First-principles data

## CaY₂Te₃, (010)-cut slab, about 9 Å thick, with Pb for the outermost Ca
DFT-LDA results
work function: 3.39 eV

## RbSe [No. 189]
HSE06 hybrid DFT results
lattice constant a: 9.349 Å
lattice constant c: 6.330 Å
density: 3.419 g/cm³
mean distance to the nearest neighbour: 2.938 Å
mean distance from Se to its nearest neighbour: 2.401 Å

## (100)-oriented BaAg₂BSe₄ surface [No. 121], 6.8 Å film
DFT-LDA results
work function: 5.24 eV

## (100)-oriented Mn₃Co₄Ga surface [No. 139], 7.9 Å film
r2SCAN+rVV10 results
work function: 4.59 eV

## Sc6IrTeSe [P-62c]
PET-OMAD-S (machine-learned potential) results
volume: 20.4 Å³/atom

## cubic STO
SCAN+rVV10 results
calculated widest gap near the Fermi level: 2.275 eV
calculated gap between filled and empty levels: 2.275 eV
measured: band gap 3.3 eV (perovskite)

## Ti₄C₂AsSe [No. 187], neutral titanium-site vacancy (site 1 of 2), 32-atom cell, from the pure elements
r2SCAN meta-GGA results
formation energy: 4.29 eV

## (112̄0)-oriented RbGaPH surface [No. 156], 3.9 Å film
r2SCAN meta-GGA results
electron affinity: 1.24 eV

## Ta₃IrRu₃Al [No. 107]
TM results
formation energy: -0.50 eV/atom

## B2 RuAl [Pm-3m], Sc substituting for Ru, 1 in 16
OFR2 results
density of states within about 0.4 eV of the Fermi level: 0.764 states/eV per atom

## delafossite CuAlO2 [R-3m], Se substituting for O, 1 in 14
r2SCANh results
calculated widest gap near the Fermi level: 2.514 eV
calculated gap between filled and empty levels: 2.514 eV

## (001)-oriented Ta₃W₄ surface [No. 139], 11.3 Å film
r2SCAN+SOC results
density of states within about 0.2 eV of the Fermi level: 0.856 states/eV per atom

## (112̄0)-oriented wurtzite aluminum arsenide surface [No. 186], 6.0 Å film
DFT (PBEsol) results
surface energy: 0.79 J/m2

## Ti₂V₂ZnAlC₂ [No. 44]
optPBE-vdW results
remark: doubtful: it includes the strain energy of another functional's geometry
formation energy: -0.58 eV/atom

## (010)-oriented ordered Cs₀.₄Li₀.₆At surface [No. 12], 4.8 Å film
HSE06 hybrid DFT results
surface energy: 0.08 J/m2

## ScCu₉Al₂ [No. 12], neutral copper-site vacancy (7-fold site), 36-atom cell
BEEF-vdW results
remark: doubtful: a label or description may not fit the structure that was computed
density of states within about 0.4 eV of the Fermi level: 0.441 states/eV per atom

## calcium gallate [No. 227]
HSE06 hybrid DFT results
calculated widest gap near the Fermi level: 4.551 eV
calculated gap between filled and empty levels: 4.551 eV

## (100)-oriented CoAgAl₂ surface [No. 119], 9.1 Å film
r2SCAN+rVV10 results
surface energy: 1.93 J/m2

## La₂Ir₃AgGa₄ [No. 115], neutral iridium self-interstitial, 30-atom cell
DFT (PBEsol) results
density of states within about 0.4 eV of the Fermi level: 0.576 states/eV per atom

## ZrAu [No. 123]
r2SCAN meta-GGA results
density of states within about 0.4 eV of the Fermi level: 0.956 states/eV per atom

## RhBiS2 [R-3m], O substituting for S, 1 in 14
optPBE-vdW results
density of states within about 0.4 eV of the Fermi level: 0.272 states/eV per atom

## Y₆CuBi₂ [No. 157], tin at the bismuth position, 1 in 6
DFT (PBEsol) results
remark: doubtful: two programs disagree under PBEsol
density of states within about 0.4 eV of the Fermi level: 1.207 states/eV per atom
net spin moment of the cell: 8.062 μB

## SrV2P4O14 [P-1]
HSE06 hybrid DFT results
remark: doubtful
calculated widest gap near the Fermi level: 3.146 eV

## anatase titanium dioxide [No. 141]
Buckingham (force field) results
volume: 11.3 Å³/atom
measured: volume 11.35 Å³/atom (298 K, diffraction)